## Li2CuGaSb2 (lithium copper gallium antimonide) [P-4m2, No. 115]
HSE06 results
calculated Eg: 0.00 eV

## Na-Hg-Pb-Bi compound Na2Hg3PbBi4 [P4/mmm, No. 123]
r²SCAN+rVV10 results
E_f: -0.10 eV atom⁻¹

## GaPO4 [C2221]
HSE06 results
calculated Eg: 6.62 eV
experimental value: GaPO4 (P3121): band gap 7.1 eV

## La3Sb5O12 [I-43m, No. 217]
r²SCAN results
E_f: -2.37 eV atom⁻¹

## Sc-Zr-Co-Pt compound ScZrCoPt [F-43m, No. 216]
r²SCAN results
E_f: -0.75 eV atom⁻¹

## Ti2NiH2 (titanium nickel hydride) [I4/mmm, No. 139]
r²SCAN results
mass density: 5.39 g/cm^3
energy relative to competing phases: 61 meV per atom
cohesive energy Ec: 4.16 eV atom⁻¹
DOS at EF: 0.58 per eV per atom

## Hg2AlPSe2 [Imm2, No. 44]
HSE06 results
average volume per atom: 25.8 Å^3/atom

## Ba2ZnWO6 (barium zinc tungstate) [Fm-3m, No. 225], temperature: 300
r²SCAN results
4ph scattering rate Γ_4ph normalised by the total rate for heat-carrying modes at 300 K (BTE with r2SCAN force constants): 11 %
MFP below which phonons contribute 50% of κ_lat at 300 K (r²SCAN, BTE): 10.6 nm

## Ba2CaCl6 (barium calcium chloride) [Immm, No. 71]
HSE06 results
calculated Eg: 6.54 eV

## RbB2F7 [P21, No. 4]
r²SCAN+rVV10 results
remark: without LO-TO splitting
top zone-centre optical mode: 1311 cm⁻¹

## AcAlO3 [Pm-3m]
HSE06 results
net magnetization: 0.00 Bohr magnetons per atom

## Sc-Pd-Sn compound ScPdSn [F-43m, No. 216]
PBEsol results
mass density: 7.10 g/cm^3
DOS at EF: 0.99 per eV per atom

## KNbMoN4 (potassium niobium molybdenum nitride) [I-4, No. 82]
r²SCAN results
average volume per atom: 20.4 Å^3/atom

## La-Cd compound LaCd2 [P6/mmm, No. 191]
PBEsol results
mass density: 7.95 g/cm^3
DOS at EF: 0.74 per eV per atom

## LaPd3B2 (lanthanum palladium boride) [P6/mmm, No. 191]
r²SCAN results
calculated Eg: 0.00 eV

## Al2WO6 (aluminum tungsten oxide) [P312, No. 149]
an independent-particle absorption spectrum (r²SCAN+rVV10, shifted to G0W0's gap) results
calculated offset of the absorption edge above Eg: 0.20 eV